{"compound": "MgScGaO4", "space_group": "R3m", "system": "+4.5% uniaxial strain along [0001]", "method": "LDA", "theoretical band gap Eg [eV]": 3.1}
{"compound": "Mo2RhNiAl4", "space_group": "R-3m", "method": "r²SCAN", "theoretical band gap Eg [eV]": 0.0}
{"compound": "CuAsBr₄", "space_group": "C2/m", "method": "HSE06", "theoretical band gap Eg [eV]": 1.5}
{"compound": "Ni₃CuIn₂", "space_group": "P-6m2", "method": "LDA", "theoretical band gap Eg [eV]": 0.0}
{"compound": "HgCd₂S₃", "space_group": "P6₃mc", "system": "on the lattice of HgMg2S3", "method": "RPBE", "theoretical band gap Eg [eV]": 0.8}
{"compound": "Bi₂PbHfO₆", "space_group": "R-3", "system": "at 3 GPa", "method": "PBE0", "theoretical band gap Eg [eV]": 3.0}
{"compound": "GeBi₂Te₄", "system": "ultrathin sheet, +1% biaxial strain in its plane", "method": "revPBE", "theoretical band gap Eg [eV]": 0.3}
{"compound": "InGa₃Se₃S", "space_group": "P3m1", "system": "-1.6% biaxial strain in the (0001) plane", "method": "PBE+D3(BJ)", "theoretical band gap Eg [eV]": 1.1}
{"compound": "Au₂Cu₂BiSb", "space_group": "I4mm", "method": "r²SCAN", "theoretical band gap Eg [eV]": 0.0}
{"compound": "elemental silver (Ag)", "space_group": "R-3m", "system": "+3% uniaxial strain along [1-100]", "method": "SCC-DFTB (tight binding)", "theoretical band gap Eg [eV]": 0.0, "lab value": "unstrained Ag (Fm-3m): band gap 0 eV (a metal, no gap)"}
{"compound": "wurtzite AlN", "space_group": "P63mc", "system": "on the lattice of GaN", "method": "r2SCAN0", "theoretical band gap Eg [eV]": 5.6, "lab value": "unstrained AlN (hexagonal, P63mc): band gap 6.28 eV (0 K)"}
{"compound": "Ti₂CCd", "space_group": "P6₃/mmc", "method": "PBE", "theoretical band gap Eg [eV]": 0.0}
{"compound": "Ni₃ZnSi", "space_group": "Pm-3m", "method": "rSCAN", "theoretical band gap Eg [eV]": 0.0}
{"compound": "InGaAlAs3", "space_group": "Imm2", "method": "HSE06@PBE", "theoretical band gap Eg [eV]": 1.2}
{"compound": "cubic BZO", "space_group": "Pm-3m", "method": "revPBE", "theoretical band gap Eg [eV]": 3.3, "lab value": "band gap 5.33 eV (cubic perovskite)"}
{"compound": "K2NiF4-type barium orthostannate", "system": "-3% biaxial strain in the (110) plane", "method": "PBE0@PBE", "theoretical band gap Eg [eV]": 5.4}
{"compound": "Ga₄AlAs₅", "space_group": "Imm2", "system": "+2.25% uniaxial strain along [010]", "method": "PBE0@PBE", "theoretical band gap Eg [eV]": 1.9, "lab value": "Al0.2Ga0.8As (alloy, F-43m): band gap 1.7 eV (film, host layers of quantum well solar cell)"}
{"compound": "Ga₂AlN₃", "space_group": "R3", "system": "-1.2% biaxial strain in the (0001) plane", "method": "optB88-vdW", "theoretical band gap Eg [eV]": 2.5, "lab value": "Ga2AlN3 (alloy, P63mc): band gap 4.09 eV (film, photoluminescence peak)"}
{"compound": "Cs2NaAlCl6", "space_group": "Fm-3m", "method": "HSE06", "theoretical band gap Eg [eV]": 5.6}
{"compound": "CsRbAgAsCl₆", "space_group": "F-43m", "method": "HSE06", "theoretical band gap Eg [eV]": 2.1}
{"compound": "W₃MoS₄Te₄", "space_group": "P3m1", "method": "LDA", "theoretical band gap Eg [eV]": 0.5}
{"compound": "Ga₄PAs₂Sb", "space_group": "Pm", "system": "on the lattice of In4PAs2Sb", "method": "PBE+D3(BJ)", "theoretical band gap Eg [eV]": 0.0}
{"compound": "Al2PAs", "space_group": "P-4m2", "method": "HSE06@PBE", "theoretical band gap Eg [eV]": 1.9}
{"compound": "HfTiN₂", "space_group": "P4/mmm", "system": "+2.4% shear strain between [100] and [001]", "method": "LAK", "theoretical band gap Eg [eV]": 0.0}